DFT results

Formula  Space group  Case  Method  Remark  Result  experiment
YB6  Pm-3m  -  GGA-PBEsol  -  density 3.773 g/cm³; mean distance to the nearest neighbour 1.816 Å; lattice constant a 4.075 Å; mean distance from the Y site to its 24 nearest neighbours 2.993 Å  density = 3.72 g/cm³ (cubic, theoretical density), a = 4.08 Å (CaB6 type)
Al3InO6  No. 6  -  SevenNet-l3i5 (machine-learned potential)  -  volume 15.1 Å³ per atom  -
PdNi3  P4/mmm  -2.4% uniaxial strain along [110]  revPBE  -  density of states within about 0.2 eV of the Fermi level 1.735 states/eV per atom; spin polarisation near the Fermi level -79.51 %; largest spin moment on one atom 0.750 μB  -
Bi2OTe2  No. 129  -  LDA (VWN)  -  calculated smallest direct gap 0.676 eV  -
cubic ReO3  -  -  optB88-vdW  -  lowest optical phonon at the zone centre (negative if imaginary) 364.2 cm⁻¹  -
cubic Li2S  -  -  MACE-MPA-0 (machine-learned potential)  -  volume 15.7 Å³ per atom  volume = 15.62 Å³/atom (diffraction)
CrNiBaF7  No. 5  -  PBE+U  -  energy of formation -3.21 eV per atom  -
Li2BrCl  No. 166  -  GGA-PBEsol  -  energy relative to the P4/mmm order -5.767 meV/atom  -
Sr6CN2S  P4/mmm  -  GGA-PBEsol  -  lowest optical phonon at the zone centre (negative if imaginary) -182.2 cm⁻¹  -
C3Si3N8  No. 174  -  GGA-PBE  doubtful: it includes the strain energy of another functional's geometry  energy of formation -0.10 eV per atom  -
B11 CuTi  -  -0.5% (100) biaxial strain  GGA-PBE  -  density of states at the Fermi level 0.614 states/eV per atom; mean Fermi velocity 3.887 10⁵ m/s  -
ZrTiBa2O6  No. 225  -  GGA-PBEsol  -  volume 13.6 Å³ per atom  -